With r2SCAN meta-GGA, we obtain for rock salt zirconium carbide (uniaxially strained by +3% along [110]) a density of states within about 0.2 eV of the Fermi level of 0.134 states/eV per atom, a Drude plasma energy (mean over directions) of 3.300 eV, a resistivity times mean free path, ρλ (mean over directions) of 30.44 10⁻¹⁶ Ω m², an energy relative to the unstrained cell of 14.24 meV/atom and a uniaxial stress, positive in tension of 11.53 GPa.
With DFT (PBEsol), we obtain for hexagonal HfTaCu2 (P-6m2) an elastic constant C13 of 105.3 GPa, an elastic constant C33 of 232.1 GPa, an elastic constant C44 of 44.97 GPa, a Drude plasma energy (mean over directions) of 4.541 eV, a Drude plasma energy (in the basal plane) of 4.587 eV and a Drude plasma energy (along c) of 4.449 eV.
With r2SCAN meta-GGA, we obtain for In (I4/mmm) (+2% uniaxial strain along [100]) (remark: doubtful) an energy relative to the unstrained cell of -0.422 meV/atom.
Calculations on hexagonal BeTiSi (P6_3/mmc) with DFT-LDA yield a bulk modulus of 152 GPa.
Calculations on tetragonal TiTaAl2 (P4/mmm) with PET-OMAD-S (machine-learned potential) (remark: without LO-TO splitting) yield a highest zone-center phonon of 304 cm-1.
Calculations on CdAs2O6 (P-31m) (at 1.5 GPa) with DFT (PBEsol) yield a volume of 11 Å³/atom. Experimentally, CdAs2O6 (P-31m) at ambient pressure has a volume of 10.91 Å³/atom (293 K, diffraction).
With DFT (PBEsol), we obtain for rock salt lanthanum monoselenide a resistivity at 300 K of 18 μΩ cm. In experiments on LaSe (Fm-3m), the resistivity is 54.1 μΩ cm.
With DFT (PBEsol), we obtain for hexagonal potassium antimonide (P6_3/mmc) a calculated smallest direct gap of 0.453 eV. Experimentally, it has a band gap of 1.1 eV (hexagonal, n-type photocathode).
Calculations on rhombohedral B2AsSb (R3m) (uniaxially strained by +0.75% along [0001]) with DFT (PBEsol) yield a volume of 16 Å³/atom.
Calculations on B2 ScCu with r2SCAN meta-GGA yield a volume of 17 Å³/atom. In the lab, ScCu (Pm-3m) shows a volume of 17.26 Å³/atom (diffraction).
With GW (G0W0 from PBE), we obtain for trigonal InAlP2 (P3m1) (at the lattice parameters of GaAlP2) a calculated smallest direct gap of 2.798 eV. In experiments on In0.5Al0.5P (zincblende random alloy, F-43m), the smallest direct gap is 2.6 eV (film, low-temperature optical absorption).
Calculations on TaMoCAs (P3m1) with r2SCAN meta-GGA yield a resistivity at 300 K of 76 μΩ cm.
With DFT-LDA, we obtain for cubic potassium sulfide (Fm-3m) a calculated band gap of 2.3 eV.
With r2SCAN meta-GGA, we obtain for β′-MgAg a calculated band gap of 0.0 eV. Measurements on MgAg (Pm-3m) find a band gap of 0 eV (metallic, no gap).
With DFT (PBEsol), we obtain for tetragonal germanium dioxide (remark: without LO-TO splitting) a highest zone-center phonon of 817 cm-1. Experiment gives it a highest zone-centre phonon of 870 cm⁻¹ (rutile, single crystal, nonpolarized backscattering Raman).
With DFT (PBEsol), we obtain for zinc blende aluminum phosphide (F-43m) (uniaxially strained by -2% along [001]) a hole mass (harmonic mean over directions) of 0.341 m_e, an energy relative to the unstrained cell of 2.085 meV/atom and a uniaxial stress, positive in tension of -1.566 GPa.
Calculations on hexagonal beryllium (P6_3/mmc) with DFT-LDA yield a resistivity times mean free path, ρλ (along c) of 25.66 10⁻¹⁶ Ω m².
With DFT (PBE), we obtain for D022 NbPd3 (I4/mmm) a volume of 16 Å³/atom. When it is measured, the volume is 15.01 Å³/atom (diffraction).
With r2SCAN meta-GGA, we obtain for trigonal CaZn2As2 (P-3m1) (pressurized to 4 GPa) a hole mass (harmonic mean over directions) of 0.186 m_e.
With r2SCAN meta-GGA, we obtain for cubic Pt3Zn (Pm-3m) (at the lattice parameters of Pt3Sn) a density of states within about 0.2 eV of the Fermi level of 0.973 states/eV per atom, a mean Fermi velocity of 4.105 10⁵ m/s, a Drude plasma energy (mean over directions) of 6.134 eV and a resistivity times mean free path, ρλ (mean over directions) of 6.728 10⁻¹⁶ Ω m².
With DFT (PBEsol), we obtain for SrB6 (Pm-3m) a density of 3.485 g/cm³, a mean distance to the nearest neighbour of 1.887 Å, a lattice constant a of 4.173 Å and a mean distance from the Sr site to its 24 nearest neighbours of 3.069 Å. When it is measured, the density is 3.44 g/cm³ (cubic, theoretical density from lattice) and a = 4.2 Å (CaB6 type (D21)).
With DFT-LDA, we obtain for half-Heusler ScNiSb (F-43m) (+1% biaxial strain in the (111) plane) a volume of 18 Å³/atom.
With DFT (PBE), we obtain for fcc Ca (Fm-3m) a Poisson's ratio (Hill average) of 0.295, a longitudinal speed of sound in a polycrystal of 4.242 km/s, a transverse speed of sound in a polycrystal of 2.288 km/s and an elastic Debye temperature of 218.4 K. In experiments on it, the Poisson's ratio is 0.31 (348 K), the longitudinal speed of sound is 4.39 km/s, the transverse speed of sound is 2.49 km/s and the Debye temperature is 230 K (fcc).
With DFT (PBEsol), we obtain for LaSn2Pb (P4/mmm) (remark: doubtful) a density of states within about 0.4 eV of the Fermi level of 0.551 states/eV per atom.